Simulation summary

ZnMn12Al7Si11O44(AsO4) [P1] by r2SCAN+U -> enthalpy of formation -2.77 eV atom⁻¹
hexagonal LiPtBi(11-24) surface [P6<sub>3</sub>/mmc, hexagonal] by r2SCAN+rVV10 -> work function Φ 4.06 eV
SrYMgTaO6 [P21] by a hybrid's calculation of manganese's light (HSE06 ΔSCF on r2SCAN+U's structure, scaled to measurement) -> emission energy E<sub>em</sub> of Mn²⁺ 1.66 eV
tetragonal V<sub>3</sub>As<sub>2</sub>O<sub>9</sub> [P4bm, tetragonal] by r2SCAN+U (remark: the magnetic order is undecided) -> maximum atomic magnetic moment μ<sub>max</sub> 0.72 Bohr magnetons, magnetization 0.00 T, lowest energy among non-FM spin configurations, referenced to FM -2 meV per magnetic atom